Fe substituting for In in InSiTe3 (space group P-31m) (1 in 6) was studied in DFT (r2SCAN), where its net spin moment of the cell equals 5 μB and its largest spin moment on one atom equals 3.755 μB.
A neutral C monovacancy (V_C) in CSi₇ (space group P-4m2) (simulation box of 32 atoms) was studied in optB88-vdW, where its density of states within about 0.4 eV of the Fermi level equals 0.083 states/eV per atom.
Within HISS, a Ge substitutional on C (Ge_C) (2-fold site) in CsC₂N₅ (space group C2/c) (1-in-8 replacement) is found to have a calculated widest gap near the Fermi level of 5.406 eV and a calculated gap between filled and empty levels of 5.406 eV.
Within HSEsol+SOC, Bi substituting for Se in a sheet of NbWS3Se (1 in 6) (remark: doubtful) is found to have a work function of 6.04 eV.
The (010) surface plane of Mo₂Si₃C₅ (space group Imm2) (t_film = 15.3 Å) was studied in r2SCAN+SOC, where its work function equals 5.11 eV.
Within r2SCAN+SOC, the (100) surface plane of BaRh₂GaAs (space group I4mm) (t_film = 6.3 Å) is found to have a calculated band gap of 0.00 eV.
Nb₂VS₆ (space group Cm) was studied in r2SCAN+D3(BJ), where its bulk modulus equals 49 GPa.
Within DFT (r2SCAN), the (010) surface plane of Li₂PbGeS₃Se (space group Cm) (t_film = 13.8 Å) (remark: doubtful: it includes the strain energy of another functional's geometry) is found to have a surface energy of 0.40 J/m2.
YAl₂InN₄ (space group P2/m) was studied in PET-OMat-S+D3(BJ) (machine-learned potential), where its formation energy equals -1.00 eV/atom.
Ba₃RaTe₄ (space group Pm-3m) was studied in PET-MAD-S 1.6 (machine-learned potential), where its volume equals 44.7 Å³/atom.
Within r2SCAN+rVV10, a neutral Si-on-C antisite (Si_C) (site 3 of 3) in SiC (silicon carbide) (space group Imm2) (simulation box of 30 atoms) is found to have a density of states within about 0.4 eV of the Fermi level of 0.128 states/eV per atom.
Within DFT (r2SCAN), a (100) film of Zr₂Nb (thickness: approx. 8 Å) is found to have a density of states within about 0.2 eV of the Fermi level of 1.292 states/eV per atom.
The (001) surface of PtPd8Sn2 (space group Immm) (17.8 Å film) was studied in HISS (remark: doubtful: it includes the strain energy of another functional's geometry), where its surface energy equals 1.47 J/m2.
The (100) surface plane of YZnNiGe₂ (space group I-4m2) (t_film = 6.0 Å) was studied in DFT (PBEsol), where its surface energy equals 1.47 J/m2.
A Sc substitutional on Zr (Sc_Zr) in ZrNbW₄ (space group F-43m) (1-in-4 replacement) was studied in BLYP (remark: doubtful: it includes the strain energy of another functional's geometry), where its substitution energy equals -0.04 eV.
The (001) surface plane of In₂Sn (space group C2/m) (t_film = 13.0 Å) was studied in DFT (r2SCAN), where its surface energy equals 0.29 J/m2.
ordered Ti₄Al₁.₅Ga₁.₅ (space group C2/m) was studied in DFT (PBEsol), where its volume equals 15.5 Å³/atom.
The (001) surface plane of Rh₂WO₆ (space group P4₂/mnm) (t_film = 13.5 Å) was studied in r2SCAN+SOC, where its ionization potential equals 4.28 eV.
MgCd3Se3Te (space group P3m1) was studied in OFR2, where its electron effective mass equals 0.11 m_e.
Within hybrid DFT (HSE06), a neutral Hf monovacancy (V_Hf) (site 4 of 5) in Hf₅ZrN₄O₆ (space group Cm) (32 atoms per supercell, pure elements as reference) (remark: doubtful: it includes the strain energy of another functional's geometry) is found to have a formation energy of 14.36 eV.
The neutral O self-interstitial (Oᵢ) in NaNpCO₅ (space group Pmn2₁) (32 atoms per supercell, pure elements as reference) was studied in MACE-MPA-0 (machine-learned potential), where its formation energy equals -0.50 eV.
A neutral B interstitial in FePd3 (space group P63/mmc) (24-atom cell, Fe-rich) was studied in MACE-MPA-0 (machine-learned potential), where its formation energy equals -0.02 eV.
A Ga substitutional on Pd (Ga_Pd) in orthorhombic palladium monosilicide (1-in-16 replacement) was studied in DFT (r2SCAN), where its substitution energy equals 2.55 eV.
A Bi substitutional on Ga (Bi_Ga) in MAX-phase Ti₂GaN (1-in-8 replacement) was studied in GAM, where its density of states within about 0.4 eV of the Fermi level equals 0.468 states/eV per atom.
Within SG4, SrIrCoO₆ (space group P312) is found to have an elastic constant C33 of 104.6 GPa, an elastic constant C44 of 34.89 GPa, a Poisson's ratio (Hill average) of 0.324, a longitudinal speed of sound in a polycrystal of 5.037 km/s, a transverse speed of sound in a polycrystal of 2.569 km/s and an elastic Debye temperature of 364.9 K.
Within r2SCAN+D4, the (100) surface plane of Ag₂InGaSe₂Te₂ (space group C2) (t_film = 15.6 Å) is found to have an electron affinity of 5.02 eV.
Within SevenNet-l3i5 (machine-learned potential), a Pb substitutional on Bi (Pb_Bi) in Sc₄ZrNi₂Bi (space group Fmmm) (1-in-4 replacement) (remark: doubtful: it relaxed to a cell whose proportions differ from the given one's by over 8%) is found to have a substitution energy of 0.31 eV.
ZrMoWO8 (space group Cm) was studied in PET-OMat-S (machine-learned potential), where its volume equals 17.8 Å³/atom.
alpha-NaVO3 (space group C2/c) was studied in r2SCAN+D3(BJ), where its volume equals 13.5 Å³/atom. Experimentally, NaVO3 (Cc) has a volume of 13.74 Å³/atom (diffraction).
hexagonal tungsten carbide (space group P-6m2) was studied in TM, where its density of states within about 0.4 eV of the Fermi level equals 0.152 states/eV per atom.
Ti₂SbS (space group R3m) was studied in DFT (r2SCAN), where its lattice constant a equals 3.566 Å and its lattice constant c equals 19.36 Å.
Rh₂AgSe₄ (space group I4₁/amd) was studied in r2SCAN+SOC, where its density of states within about 0.4 eV of the Fermi level equals 0.475 states/eV per atom.